Benchmark for perovskite SrCrO3

Bulk modulus: calculated: r2SCAN+rVV10 198.6 GPa; r²SCAN 194 GPa; PET-OMat-S (machine-learned potential) 153 GPa; GGA-PBEsol 193.3 GPa | measured: 178 GPa (perovskite, 298 K, high-pressure x-ray diffraction)
Lattice constant a: calculated: GGA-PBEsol 3.785 Å; GGA-PBE 3.834 Å | measured: 3.818 Å (cubic perovskite); 3.82 Å (cubic perovskite, synthesised at high pressure); 3.819 Å (cubic perovskite)
Resistivity at 300 K: calculated: GGA-PBEsol 32 μΩ cm | measured: 400 μΩ cm (cubic perovskite, 298 K, printed as conductivity)